- SbI3 (antimony(III) iodide) [No. 162], at the lattice parameters of RuI3: rVV10 calculated minimum direct band gap 1.286 eV [experiment: unstrained SbI3 (R-3): band gap = 2.2 eV]
- β-TeO2 [Pbca]: RS-DDH calculated minimum direct band gap 3.864 eV [experiment: optical gap = 3.7 eV (optical absorption)]
- Zn2Zr3O8 [C2/m]: HSE06 hybrid DFT calculated minimum direct band gap 5.165 eV
- ScBiS3 [R3c], +2% biaxial strain in the (0001) plane, other dimensions held: SCAN+rVV10 calculated minimum direct band gap 1.950 eV
- TiNiGe half-Heusler, uniaxially strained by +1.6% along [111]: HSEsol calculated minimum direct band gap 1.742 eV, orientationally averaged effective hole mass (harmonic average) 0.729 mₑ, total energy per atom referenced to zero strain 2.987 meV/atom, axial stress under uniaxial loading (tensile positive) 4.327 GPa
- In2Al2NAs3 [P-4m2]: r2SCAN meta-GGA calculated minimum direct band gap 0.179 eV
- C6H2B2Cl2Se4 [P-1], at 2 GPa: vdW-DF3-opt2 calculated minimum direct band gap 2.769 eV
- CI3F [Pnma]: PBEsol0 calculated minimum direct band gap 3.567 eV
- Ga6NAs5 [No. 156]: M05 calculated minimum direct band gap 0.728 eV
- BiS2 (bismuth disulfide) [No. 12], uniaxially strained by +0.8% along [001]: evGW0@r2SCAN calculated minimum direct band gap 1.802 eV
- CaSeO3 (calcium selenite) [No. 14]: r2SCANh calculated minimum direct band gap 5.815 eV
- Ge4SeTe3 [No. 6], uniaxially strained by -0.8% along [100]: GW (G0W0 from HSE06) calculated minimum direct band gap 0.469 eV